{"compound": "CrPt6Pb", "space_group": "P4/mmm", "method": "PBEsol+SOC", "net spin moment [μB/atom]": 0.3}
{"compound": "Ir4NiCu5", "space_group": "P3m1", "method": "DFT-PBEsol", "net spin moment [μB/atom]": 0.1}
{"compound": "K6Fe2O5", "space_group": "Cm", "system": "under uniaxial strain of +0.8% in the [001] direction", "method": "DFT-r2SCAN", "net spin moment [μB/atom]": 0.0}
{"compound": "RuAu7", "space_group": "I4/mmm", "method": "DFT-HSE06", "net spin moment [μB/atom]": 0.0}
{"compound": "Pt7Ni5", "space_group": "Pmm2", "system": "biaxial ε∥ = +1%, (010) plane", "method": "DFT-r2SCAN", "net spin moment [μB/atom]": 0.5}
{"compound": "NaMoIn2F6", "space_group": "P4/mmm", "system": "33% unlike-species pairs, P4/mmm ordering", "method": "DFT-HSE06", "net spin moment [μB/atom]": 0.3}
{"compound": "VMo2TaO8", "space_group": "P3m1", "method": "rev-vdW-DF2", "net spin moment [μB/atom]": 0.1}
{"compound": "L10 CoPt", "measured": "net moment 1.2 μB/atom", "method": "DFT-HSE06", "net spin moment [μB/atom]": 1.3}
{"compound": "Co5In2Ni", "space_group": "R3m", "method": "N12", "net spin moment [μB/atom]": 1.0}
{"compound": "Sn3CoNi12", "space_group": "P4/mmm", "method": "DFT-PBEsol", "net spin moment [μB/atom]": 0.3}
{"compound": "Ti4CoCu8Al3", "space_group": "P4/mmm", "system": "4 GPa", "method": "DFT-r2SCAN", "net spin moment [μB/atom]": 0.3}
{"compound": "Fe3In2", "space_group": "R-3m", "method": "DFT-r2SCAN", "net spin moment [μB/atom]": 1.4}
{"compound": "Ag4MoTe4", "space_group": "I-42m", "method": "DFT-PBEsol", "net spin moment [μB/atom]": 0.2}
{"compound": "SmYCo", "space_group": "Immm", "system": "biaxial ε∥ = -0.5%, (100) plane", "method": "DFT-PBEsol", "remark": "doubtful", "net spin moment [μB/atom]": 2.0}
{"compound": "Rb2MnF6", "space_group": "P6_3mc", "system": "ferromagnetic configuration", "method": "r²SCANh", "net spin moment [μB/atom]": 0.3}
{"compound": "ScCrO4", "space_group": "I4_1/amd", "system": "input structure in space group I41/amd", "method": "DFT-HSE06", "net spin moment [μB/atom]": 0.2}
{"compound": "Ni12In2AlGa", "space_group": "I4/mmm", "system": "biaxial ε∥ = -2.4%, (001) plane", "method": "DFT-PBEsol", "net spin moment [μB/atom]": 0.2}
{"compound": "CuWO3F2", "space_group": "P2_1/m", "system": "16 GPa", "method": "BEEF-vdW", "net spin moment [μB/atom]": 0.1}
{"compound": "Hf4FeZn3", "space_group": "P4/mmm", "system": "spins antiparallel between neighbouring (100) planes", "method": "DFT-PBEsol", "net spin moment [μB/atom]": 0.0}
{"compound": "MgNi2O4", "space_group": "I4_1/a", "system": "ferromagnetic configuration", "method": "HSEsol", "net spin moment [μB/atom]": 0.3}